Calculations on CdSnO2 [P4mm] (external pressure of 6 GPa) with CHGNet 0.3.0+D3(BJ) (machine-learned potential) yield a mean atomic volume of 14 Å³/atom. With GGA-PBE, we obtain for a two-dimensional crystal of Sb2SeTe2 (strained +0.5% along both in-plane axes) a lowest zone-center optical phonon frequency (negative if imaginary) of 41.87 cm^-1. As measured, CrSe (phase not stated) has an ordered moment of 2.9 μB (for Cr, in the basal plane, only the component perpendicular to c; non-collinear umbrella structure, total moment is larger, neutron diffraction). With DFT-LDA, we obtain for wurtzite CrSe an electronic density of states near the Fermi level (within about 0.2 eV) of 0.723 states/eV per atom, an average electron speed at the Fermi level of 2.991 10⁵ m/s, a spin polarisation in the vicinity of the Fermi level of 100 % and a maximum site-projected spin moment of 4.123 μ_B. Experimentally, GaSb (F-43m) has a highest zone-centre phonon of 226 cm⁻¹ (by Raman scattering, on a bulk sample). With vdW-DF2, we obtain for cubic GaSb ((001)-plane biaxial strain: +3%) (remark: without LO-TO splitting) a top zone-centre optical mode of 171 cm^-1. Calculations on WN2 [P-6m2] (+1% [1-100] uniaxial strain) with r2SCAN meta-GGA yield a static k value of 13. With r2SCAN+rVV10, we obtain for Sn3MgO4 [P4mm] a ΔEf of -1.7 eV per atom. With GGA-PBEsol, we obtain for Al2Mg3N4 [C2/c] ((010)-plane biaxial strain: -2.25%) a strain-induced change in total energy of 5.221 meV atom⁻¹ and a direction-averaged in-plane stress σip (positive for tension) of -3.341 GPa. Calculations on CrWFe2Ga4Ge4 [I-42m] with GGA-PBE yield a calculated energy gap of 0.0 eV. With GGA-PBE, we obtain for CoTm6Si2S14 [P3] a mean atomic volume of 20 Å³/atom. With HSEsol, we obtain for VTa2MoO8 [Cm] ((001)-plane biaxial strain: -0.5%) a total magnetic moment per atom of 0.2 μB per atom. Calculations on CuPt-ordered GaAlAs2 [R3m] (-2.25% uniaxial strain along [0001], other dimensions held) with SevenNet-l3i5 (machine-learned potential) yield a strain-induced change in total energy of 4.289 meV atom⁻¹ and an axial stress under uniaxial loading (tensile positive) of -2.604 GPa. Calculations on YSc2N3 [P-3m1] (+1% biaxial strain in the (0001) plane, other dimensions held) with GGA-PBE yield a calculated energy gap of 0.0 eV.